How well do first-principles methods describe Th2Zn17 (R-3m)?

Melting point. Calculations give 1238 K with PET-MAD corrected by r2SCAN, by thermodynamic integration. In the lab it is 1288 K (thermal analysis in sealed Ta crucibles).

Lattice constant a. Calculations give 8.897 Å with GGA-PBEsol. In the lab it is 9.03 Å (Th2Zn17 type).

Volume. Calculations give 15.64 Å³/atom with GGA-PBEsol, 15.95 Å³/atom with r2SCAN meta-GGA and 16.57 Å³/atom with MACE-MPA-0 (machine-learned potential). Experiment gives 16.35 Å³/atom (diffraction).

Lattice constant c. Calculations give 13 Å with GGA-PBEsol. Measurements give 13.2 Å (Th2Zn17 type, hexagonal axes).